DFT results

r2SCAN meta-GGA predicts that monoclinic Sr$_3$Pt$_2$Ge$_4$ (space group C2/m, no. 12) has a compression modulus of 66 GPa.
r2SCAN shifted to the HSE06 gap predicts that trigonal Na$_2$RhCuH$_6$ (space group P$\bar{3}$m1, no. 164) has a refractive index in the long-wavelength limit of 2.09, an ion-clamped dielectric constant of 4.37, a refractive index at a wavelength of 589 nm of 2.32, a Δn(λ → ∞) of 0.579, a double refraction for 589 nm light of 0.817 and a direct absorption onset at α = 1 μm⁻¹ of 2.05 eV.
r2SCAN meta-GGA predicts that orthorhombic Ni$_8$Ge$_2$B$_3$ (space group Pmmn, no. 59) has a σ$_{abs}$/V for a small spherical nanoparticle in water at λ = 400–700 nm of 16 μm²/μm³ and a σ$_{abs}$/V for a small spherical nanoparticle in water at λ = 700–1350 nm of 4.0 μm²/μm³.
r2SCAN meta-GGA gives orthorhombic BiMg$_2$O$_2$(PO$_4$) (space group Cmcm, no. 63) an average QTAIM charge of Bi of 1.91 e, an average QTAIM charge of Mg of 1.77 e, an average QTAIM charge of P of 3.89 e and an average QTAIM charge of O of -1.56 e.
r2SCAN+rVV10 predicts that monoclinic La$_2$ONAt (space group C2/m, no. 12) has a m$_h$* along b of 2.3 m_e and a m$_h$ at 8° to [100] of 38 m_e.
r2SCAN meta-GGA predicts that trigonal CsK$_2$Ho(PO$_4$)$_2$ (space group P$\bar{3}$m1, no. 164) has a volume of 15.7 Å³/atom. As measured, it has a volume of 16.04 Å³/atom (293 K, diffraction).
r2SCAN+U gives UPu6O12 (space group R-3) an on-site magnetic moment m_U of 1.00 μB.
r2SCAN meta-GGA gives Ca2RuO4 (space group I4/mmm) a compression modulus of 161 GPa.